First-principles data

[PBE+U] MnNaO2Tl (P21/c): magnetization M = 0.0 Bohr magnetons per atom
[PET-MAD-S 1.6 (machine-learned potential)] HfO6Sn2Ti (Amm2), +2.4% strain along the [001] axis, no transverse cell relaxation: strain-induced change in total energy = 3.169 meV atom⁻¹, σ (uniaxial, tension positive) = 3.039 GPa
[DFT-LDA] CuNi (Pm-3m): E_form = 0.1 eV/atom
[GGA-PBE] AgAs2BaRh (I-4m2), (001) biaxial strain, ε_∥ = +3%, ε_⊥ = 0: N(E) within ~0.2 eV of E_F = 0.693 states/eV per atom, strain-induced change in total energy = 15.62 meV atom⁻¹, average of the two in-plane principal stresses (tension taken as positive) = 3.561 GPa
[GW (G₀W₀@PBE)] HfZrO4 (P-4m2): computed band-gap energy = 5.9 eV
[GGA-PBEsol] Cd7Ge (P4/mmm): computed band-gap energy = 0.0 eV
[PBE0@PBE] CdMg2ZnS3Se (Cm), +1.2% biaxial strain in the (001) plane: computed smallest valence-to-conduction band gap at the same k-point = 3.669 eV
[MACE-MPA-0+D3(BJ) (machine-learned potential)] rhombohedral KNbO3 (R3m): atomic volume = 13 Å3/atom [lab value: KNbO3 (P4mm): volume 12.98 Å³/atom (diffraction)]